Simulation summary

inverse spinel magnesium indium sulfide [Imma, #74]
functional: r2SCAN+D4
length of lattice vector a: 7.638 Å
cell length b: 7.551 Å
unit-cell edge length c: 10.695 Å

Nb₂K₃AsSe₁₁ [Cc, #9]
functional: vdW-DF-cx
length of lattice vector a: 14.822 Å
cell length b: 12.864 Å
unit-cell edge length c: 9.837 Å
lattice angle β: 99.72 deg

FeLa₄Sb₂S₁₀ [Pbcm, #57]
functional: HSEsol
computed VBM–CBM gap: 1.9 eV
observed: FeLa4Sb2S10 (phase not stated): optical gap 1.0 eV

zincblende mercury selenide
functional: PET-OMat, harmonic, on a structure that the potential relaxed and DFT didn't
zone-center transverse-optic mode frequency ωTO: 115 cm⁻¹
observed: zone-centre TO phonon 130 cm⁻¹

lead(II) oxide [P4/nmm, #129]
functional: r²SCAN
computed smallest direct band-gap energy Eg,dir: 2.53 eV
observed: smallest direct gap 2.84 eV (300 K, optical absorption)

K2Te [Fm-3m]
functional: BLYP
computed smallest direct band-gap energy Eg,dir: 2.10 eV

NaGe₃P₃ [Pmc2₁, #26]
functional: MS2
mean atomic volume: 22 Å³ per atom
observed: volume 22.51 Å³/atom (93 K, diffraction)

Bi₂Ba₃TeO₉ [P3̄c1, #165]
functional: SCAN
mean atomic volume: 16 Å³ per atom
observed: volume 16.41 Å³/atom (diffraction)

hcp cadmium
functional: PBE
mean atomic volume: 23 Å³ per atom
observed: volume 21.59 Å³/atom (diffraction)

olivine ZnTm₂S₄
functional: PBE0
length of lattice vector a: 13.325 Å
cell length b: 7.759 Å
unit-cell edge length c: 6.272 Å
observed: a = 13.308, b = 7.769, c = 6.285 Å (diffraction, on the paper's own axes)

perovskite potassium tantalate
functional: BLYP
computed smallest direct band-gap energy Eg,dir: 2.76 eV
observed: smallest direct gap 4.15 eV (295 K, spectroscopic ellipsometry)

wolframite InTaO4 [P2/c]
functional: r²SCAN
length of lattice vector a: 4.843 Å
cell length b: 5.799 Å
unit-cell edge length c: 5.168 Å
lattice angle β: 91.31 deg
observed: a = 4.829, b = 5.779, c = 5.159 Å (powder XRD, on the paper's own axes)

antifluorite Mg2Sn [Fm-3m]
functional: r2SCANh
second-order elastic constant C33: 91.2 GPa
second-order elastic constant C44: 40.2 GPa
second-order elastic constant C66: 40.2 GPa
observed: C44 36.6 GPa

AlLa [Cmcm, #63]
functional: revTPSS
mean atomic volume: 26 Å³ per atom

layered cesium antimony iodide
functional: r2SCANh
length of lattice vector a: 8.538 Å
unit-cell edge length c: 10.500 Å
observed: a = 8.407, c = 10.399 Å (layered polymorph, 300 K, powder XRD)

Nd2Zr2O7 [Fd-3m]
functional: PBE0
heat of formation: -3.6 eV/atom
observed: formation enthalpy -967.24 kcal/mol, or -3.8131 eV/atom (298 K)